Computed values

rhombohedral lanthanum iron oxide, uniaxially strained by -2% along [0001] by DFT-r2SCAN => theoretical band gap 0.00 eV
Zn4TaPN6 [Cm], with the lattice vectors of Zn4AsPN6 by DFT-HSE06 => theoretical band gap 3.74 eV
Sr2AsI [R-3m], uniaxially strained by +3% along [1-100] by evGW0@r2SCAN => theoretical band gap 2.65 eV
ScTiV2P2 [I4mm], on the lattice of ScZrV2P2 by AM05 => theoretical band gap 0.00 eV
tetragonal manganese mononitride, +2.4% (001) biaxial strain, out-of-plane dimension fixed by DFT-PBEsol => theoretical band gap 0.00 eV
Cs2Te5 [C2/m], with the lattice vectors of Rb2Te5 by mTASK => theoretical band gap 1.13 eV
silver thioaluminate [Pna21] by DFT-HSE06 => theoretical band gap 3.27 eV; vs measured: AgAlS2 (I-42d): band gap 3.19 eV (the energy of the direct band-edge exciton, at 300 K, by thermoreflectance spectroscopy, on a single crystal)
rock-salt strontium monoselenide by MS0 => theoretical band gap 2.86 eV; vs measured: band gap 3.81 eV (NaCl structure, 2 K, indirect, X-Gamma)
K2S [Fm-3m] by DFT-r2SCAN => theoretical band gap 2.76 eV
In2GaP2Bi [Cm] by DFT-HSE06 => theoretical band gap 0.00 eV
ScAlSn [Cmcm] by WC => theoretical band gap 0.00 eV
Y5InN6 [P2/m], under biaxial strain of +1.6% in the (010) plane by evGW0@r2SCAN => theoretical band gap 1.22 eV